Computed values

WSiO5 (space group P4/n) by r²SCAN -> atomic volume 12.0 Å³ per atom
ordered RbBr0.5Cl2.5 (102) (space group Pmc2_1) by r2SCAN+rVV10 -> surface energy γ 0.22 J/m²
lead tin telluride (Pb5SnTe6) (space group P-3m1) by vdW-DF-cx -> theoretical density 7.95 g/cm³
Zn2Pt2SnO8 (space group Pm) by r²SCAN -> lattice thermal conductivity κ_a at 300 K from r2SCAN BTE calculations 12.09 W m-1 K-1, lattice thermal cond. κ_latt ∥ b (T = 300 K, r2SCAN, Boltzmann eq.) 28.37 W m-1 K-1, c-axis phonon thermal conductivity κ_ph at T = 300 K (Boltzmann transport equation, r²SCAN meta-GGA) 7.91 W m-1 K-1, phonon mean free path at 50% cumulative lattice thermal conductivity at 300 K (BTE, r2SCAN) 92.2 nm, Tr(κ_L)/3 of the isotopically pure material at 300 K (BTE, r2SCAN functional) 16.48 W m-1 K-1, Γ_4ph/Γ_total of heat-carrying phonons at 300 K (r2SCAN, BTE) 7.5 %
intermetallic La3RhAu5In3 (space group P3m1) by r²SCAN -> ΔH_f -0.73 eV atom⁻¹
Ga (space group Cmmm) by r²SCAN -> atomic volume 18.0 Å³ per atom; vs measured: Ga (Cmcm): volume = 18.63 Å³/atom (220 K, diffraction)
intermetallic DyHfHg2 (space group Fm-3m) by r²SCAN (remark: 4f moments left out) -> magnetic moment per atom 0.27 μB per atom
magnesium mercury telluride (Mg2HgTe3) (space group Cc) by Boltzmann equation in r2SCAN+rVV10 -> κ_L,max/κ_L,min (r2SCAN+vdW, 300 K) 1.3, κ_lat along the lowest-conductivity axis (T = 300 K, r2SCAN+rVV10) 1.01 W m-1 K-1, mean fractional phonon linewidth ⟨Γ/ω⟩ at T = 300 K from vdW-corrected r²SCAN 2.9 %, r2SCAN BTE lattice thermal conductivity at 300 K, averaged over x, y and z 1.17 W m-1 K-1
Tc5Si3 (space group I4/mcm), (111) surface by GGA-PBEsol -> surface energy γ 2.56 J/m²
aluminum titanium nitride (Al8Ti3N12) (space group P31m) by r²SCAN -> atomic volume 10.7 Å³ per atom
cobalt osmium phosphide (CoOs2P6) (space group P-1) by r²SCAN -> ΔH_f -0.55 eV atom⁻¹
lead hafnium tin oxide (Pb10Hf3Sn7O30) (space group R3) by r2SCAN+rVV10 with the gap of HSE06, with independent particles -> extinction coefficient κ of the film at a wavelength of 193 nm 1.39, refractive index n of the film at 193 nm 2.88
indium telluride (InTe3) (space group Im-3m) by r2SCAN+rVV10 -> magnetic moment per atom 0.00 μB per atom
intermetallic Ca4TlSn3 (space group P4/mmm) by r²SCAN -> bulk modulus B_0 40 GPa
calcium silver iodide (CaAgI3) (space group R-3), (2-1-13)-oriented surface by r²SCAN -> surface energy γ 0.12 J/m²
AlAgSi2As4 (space group I-42m) by HSE -> theoretical E_g 0.56 eV
Al2MgSiAs4 (space group I-4) by HSE -> theoretical minimum direct band gap 1.85 eV, theoretical electronic band gap E_g with SOC included 1.73 eV
yttrium thorium boride (YThB5) (space group C2/c), (100)-oriented surface by r²SCAN -> surface energy γ 1.82 J/m²
thallium molybdenum oxide (TlMoO4) (space group P-3m1) by GGA-PBEsol -> atomic volume 19.0 Å³ per atom
WMo6 (space group R-3m), (01-18) surface by r2SCAN+D4 -> workfunction 3.85 eV
barium magnesium iridium oxide (Ba2MgIrO6) (space group Fm-3m) by HSE -> ω_max(Γ) in HSE06 without LO-TO splitting 774 1/cm, HSE06 integrated intensity of the strongest infrared band 3517 km/mol per formula unit, ΣI_IR/V (all modes, HSE06) 74.06 km/mol per Å³, HSE06 intensity of the strongest IR band as a share of the total IR intensity 36 %
LiHf2S4 (space group Fd-3m) by r²SCAN -> atomic volume 20.7 Å³ per atom
copper molybdenum oxide (Cu3MoO6) (space group Pa-3) by r2SCAN+U -> elastic shear modulus 57 GPa, Young's modulus E 149 GPa
Tl5VO5 (space group I-4) by r2SCAN+rVV10 -> magnetic moment per atom 0.00 μB per atom
sodium aluminum oxide (NaAlO2) (space group Ia-3d) by r²SCAN -> theoretical density 2.39 g/cm³, cohesive energy of the solid 5.32 eV atom⁻¹; vs measured: NaAlO2 (β, Pna21): density = 2.693 g/cm³
Hf3RbCs2Ge3SbO16 (001) (space group Cm) by r²SCAN (remark: may be polar) -> surface energy γ 0.87 J/m²
technetium nitride (Tc3N2) (space group R-3m), (01-15)-oriented surface by r²SCAN -> surface energy γ 2.31 J/m²
zinc titanium nitride (ZnTi4N5) (space group I4/m) by linear response in r2SCAN -> electron-phonon coupling constant λ 0.60
pyrite CuS2, spin-orbit: if heavy by isotropic Eliashberg theory in r2SCAN -> r2SCAN-based isotropic Migdal–Eliashberg critical temperature corrected for spin-orbit interaction where applicable 1.5 K
Ta3Sn (space group Cmcm) by GGA-PBEsol -> ΔH_f 0.01 eV atom⁻¹
samarium yttrium nitride (Sm5YN4) (space group R-3m) by r²SCAN -> ΔH_f -1.39 eV atom⁻¹
Al3Ga4In3Sr4Ge13 (space group P-43n) by r²SCAN -> bulk modulus B_0 60 GPa